HSE06+D3 gives (NO)(BF4) (Pnma) a cell volume per atom of 12.3 Å3/atom.

r²SCAN+rVV10 predicts that tetragonal yttrium bismuth telluride (YBiTe) (#139) has a density of 7.95 g/cm³, a ΔE vs. competing phases of 11 meV per atom, an energy of cohesion of 4.32 eV/atom and a N(E_F) of 0.11 per eV per atom.

DFT-r2SCAN predicts that trigonal lithium copper silicide (Li5Cu2Si2) (#164) (spin-orbit: if heavy) has an electrical resistivity due to phonon scattering at 300 K in the direction of highest conductivity (r²SCAN plus any spin-orbit coupling correction) of 6.23 μΩ·cm, a resistivity along the most resistive direction divided by that along the least resistive (r²SCAN, any spin-orbit correction included) of 19.32, a resistivity due to phonon scattering at 77 K, calculated with Ziman's formula of 0.90 μΩ·cm, a r2SCAN phonon-limited temperature coefficient of resistivity α at 300 K with any correction for spin-orbit coupling of 0.410 % per K, an electron transport relaxation time τ_tr at 300 K (Drude model, r2SCAN, incl. any SOC correction) of 25.1 fs and a r2SCAN plasma energy including any spin-orbit correction of 4.63 eV.

AMSET without the carriers' screening of phonons (r²SCAN's bands fitted to HSE06's, with spin-orbit coupling) gives high-pressure δ-V2O5 (temperature: 900, bands: hse06, carriers: electrons, doping: 19) an AMSET-calculated electron mobility μ_e at 900 K of 3 cm² V⁻¹ s⁻¹, an AMSET-calculated n-type mobility at 900 K along the axis with the second-highest mobility of 2 cm² V⁻¹ s⁻¹, a polar optical phonon (POP) fraction of intrinsic electron scattering at 900 K of 99 %, a Fröhlich scattering rate for electrons in the pristine material at 900 K of 415.5 per ps, an electron drift mobility μ computed using AMSET at a carrier density of 10¹⁹ cm⁻³ and 900 K of 3 cm² V⁻¹ s⁻¹ and an n-type electrical conductivity from AMSET at a carrier density of 10¹⁹ cm⁻³ and T = 900 K of 4 S/cm.

DFT-r2SCAN gives La2Ir3Al (R-3m) a magnetic moment per atom of 0.00 μB/atom.

r²SCAN, intrinsic part, bands filled at 300 K gives trigonal copper telluride (CuTe5) (#164) a σ_SH (r2SCAN, spin ∥ spin current) of 203 ħ/e S/cm and a spin Hall conductivity σ_SH from the r2SCAN meta-GGA of 330 ħ/e S/cm.

DFT-r2SCAN predicts that monoclinic sodium aluminum niobium oxide (Na2AlNbO5) (#9) has a bulk modulus K of 107 GPa.

DFT-r2SCAN predicts that Fe7Sn (Im-3m) has a formation energy per atom of 0.07 eV/atom.

DD-r²SCANH with spin-orbit coupling gives triclinic B4 F25 Mg2 Sb3 (#1) an excess of the smallest direct bandgap over the fundamental bandgap at the DD-r2SCANH level of 0.05 eV.

r²SCAN+rVV10 gives cubic In-Ga compound InGa3 (#221) a magnetic moment per atom of 0.00 μB/atom.

DFT-r2SCAN predicts that the (112) surface of Pd3PtHg4 (I4/mmm) has an E_surf of 1.01 J/m^2.

DFT-r2SCAN gives delafossite CuGaO2 a cell volume per atom of 10.9 Å3/atom. Measurements on it find a volume of 11.32 Å³/atom (diffraction).

r²SCAN+U gives K22CaCu8O16 (C2) a rigidity modulus of 13 GPa and a Young's modulus of elasticity of 35 GPa.

Boltzmann equation in PET-MAD, on a structure that the potential relaxed and DFT didn't gives tetragonal Ge1 Mg1 N2 (#122) (temperature: 300) an isotropic average of the lattice thermal conductivity κ_l at 300 K from MLP-based BTE calculations of 62.34 W/mK, a κ_L along the highest-κ_L direction (BTE, MLIP, 300 K) of 64.19 W/mK, a smallest principal value of the MLIP-based BTE lattice thermal conductivity tensor at 300 K of 61.41 W/mK, a ratio of κ_L along the most conductive direction to that along the least conductive at 300 K (Boltzmann transport, ML interatomic potential) of 1.05, a Tr(κ_L)/3 of the isotope-pure crystal at 300 K from the phonon Boltzmann equation with an ML interatomic potential of 69.92 W/mK and a MLIP-BTE average phonon linewidth normalized by frequency at 300 K of 0.36 %.

DFT-r2SCAN predicts that orthorhombic scandium beryllium boride (ScBe2B) (#63) has a bulk modulus K of 131 GPa.

r²SCAN+U predicts that AlCrV2O8 (P-1) has a cell volume per atom of 10.9 Å3/atom.